Computed values

1. La2Zn2SiGe in P-6m2: r2SCAN meta-GGA ΔE<sub>f</sub> -0.77 eV per atom
2. InAlPAs in P3m1, -1.5% uniaxial strain along [1-100]: r2SCAN meta-GGA conduction-band effective mass 0.37 m_e
3. Ga2AlP3 in Cm: WC m<sub>h</sub>* (harmonic average over directions) 0.302 m_e
4. Zr4Ru2NiGa in R-3m: OFR2 DOS within ~0.2 eV of E<sub>F</sub> 0.796 states/eV per atom
5. SnZrIn<sub>2</sub>F<sub>10</sub> in C2/m: HSE06 hybrid DFT computed band-gap energy 3.45 eV
6. ReKF<sub>6</sub> in Fm-3m: DFT-LDA (remark: doubtful: the average over energy may be far from the value at the Fermi level itself, and can even change the other way) DOS within ~0.2 eV of E<sub>F</sub> 1.017 states/eV per atom
7. FeMn<sub>5</sub> in Cmmm: AM05 magnetization M 3.45 Bohr magnetons per atom
8. wurtzite beryllium oxide, +5.4% shear strain between [11-20] and [1-100]: r2SCAN meta-GGA E<sub>strained</sub> − E<sub>unstrained</sub> 10.40 meV/atom, shear stress τ 8.966 GPa
9. C<sub>4</sub>H<sub>6</sub>N<sub>4</sub>O<sub>3</sub>S<sub>2</sub> in P-1: r²SCAN+D3(BJ) lattice parameter along the a axis 5.238 angstrom, b 8.816 angstrom, cell parameter along the c axis 9.224 angstrom, theoretical density 1.857 g/cm^3, average distance from each atom to its closest neighbor 1.223 angstrom, shortest H–neighbor distance in the first coordination shell 1.021 angstrom; vs experiment: a = 5.318, b = 9.065, c = 9.43 Å (single crystal, single-crystal X-ray diffraction, on the paper's own axes)
10. MnWCr4 in Pmma: DFT (PBEsol) ΔE<sub>f</sub> 0.13 eV per atom
11. CuCoTi<sub>2</sub> in P4/mmm: EAM (force field) C<sub>44</sub> 87.70 GPa, ν<sub>H</sub> 0.377, polycrystalline longitudinal sound velocity 5.112 km/s, transverse sound velocity v<sub>t</sub> of the polycrystalline aggregate 2.269 km/s, θ<sub>D</sub>^el 313.0 K
12. In<sub>3</sub>AuNi in P2/m: r2SCAN meta-GGA ΔE<sub>f</sub> -0.17 eV per atom
13. Au<sub>2</sub>VNb<sub>3</sub> in Pm: PET-OMAD-S (machine-learned potential) cell volume per atom 16.5 Å^3/atom
14. PtNbSSe<sub>3</sub> in P3m1: r²SCAN+D3(BJ) cell volume per atom 21.5 Å^3/atom
15. C<sub>10</sub>H<sub>10</sub>Br<sub>2</sub>N<sub>2</sub>Pd in C2/m, -1% biaxial strain in the (100) plane: HSE06 hybrid DFT computed direct band gap 3.652 eV
16. C<sub>10</sub>H<sub>12</sub>N<sub>2</sub> in P2<sub>1</sub>/c, at 2 GPa: rVV10 computed band-gap energy 3.66 eV
17. MnRh3O8 in R-3m: rev-vdW-DF2 magnetization M 0.16 Bohr magnetons per atom
18. CuPt<sub>6</sub>Zr in P4/mmm: DFT-LDA optical reflectance for 589 nm light 63.13 %, refractive index at a wavelength of 589 nm 4.599, extinction coefficient k at 589 nm 4.306, refractive index at a wavelength of 193 nm 1.395, extinction coefficient k at 193 nm 1.856
19. PtTi<sub>8</sub> in I4/mmm, on the lattice of Hf8Pt: r²SCAN+D3(BJ)-ATM DOS within ~0.2 eV of E<sub>F</sub> 2.112 states/eV per atom
20. HgCdSeTe in Pmm2: HSE06 hybrid DFT computed direct band gap 0.493 eV
21. Co<sub>3</sub>NbSi<sub>4</sub> in R3: HSE06 hybrid DFT cell volume per atom 12.1 Å^3/atom
22. CdK<sub>2</sub>SiTe<sub>4</sub> in Fmm2, +0.75% biaxial strain in the (010) plane: r²SCAN+rVV10 conduction-band effective mass 0.55 m_e
23. In<sub>2</sub>Co in Fm-3m: PET-OMat-S (machine-learned potential) bulk modulus B 81 GPa
24. V3Ru2 in P4/mmm, -2% biaxial strain in the (110) plane: DFT (PBEsol) cell volume per atom 12.8 Å^3/atom